DFT results

We ran HSE06 on GeMo3C3Sn (Amm2) and found that its calculated VBM–CBM gap is 0.00 eV.
When Ag2 Si1 Te3 (No. 14) is calculated with HSEsol+SOC, the calculated direct gap E_g,dir is 1.272 eV.
As measured, AlSb (F-43m) has a volume of 28.86 Å³/atom (diffraction). We ran r²SCAN on wurtzite AlSb (P63mc) and found that its atomic volume is 29.6 A^3/atom.
When Bi3 F4 O4 Sb1 (No. 8) is calculated with rVV10, the softest optical mode frequency at q = 0 (negative if unstable) is 48.15 cm⁻¹.
When C3 Ge2 Si4 Sn1 (No. 8) is calculated with r2SCAN+SOC, the DOS near E_F (about ±0.4 eV) is 0.072 states/eV per atom and the ΔE_mix vs. Imm2 SnSi4Ge5 and Imm2 SnSi4C5 is 310.6 meV/atom.
We ran HSEsol on Cd3 Mg1 S4 (No. 121) and found that its atomic volume is 24.0 A^3/atom.
When As1 Ga4 P1 Sb2 (No. 25) is calculated with SevenNet-0+D3(BJ) (machine-learned potential), the Voigt–Reuss–Hill shear modulus is 18.43 GPa, the Young's modulus (Voigt–Reuss–Hill average) is 49.92 GPa, the ν (Hill average) is 0.354, the estimated Vickers hardness (empirical correlation) is 2.783 GPa, the speed of sound (longitudinal, polycrystalline) is 3.932 km s⁻¹ and the v_t (polycrystal) is 1.868 km s⁻¹.
When Ca1 Cu2 O3 (No. 65) is calculated with MACE-MPA-0 (machine-learned potential), the Voigt–Reuss–Hill shear modulus is 45.68 GPa, the Young's modulus (Voigt–Reuss–Hill average) is 119.2 GPa, the ν (Hill average) is 0.305, the speed of sound (longitudinal, polycrystalline) is 5.774 km s⁻¹, the v_t (polycrystal) is 3.060 km s⁻¹ and the Debye temperature derived from elastic moduli is 442.2 K.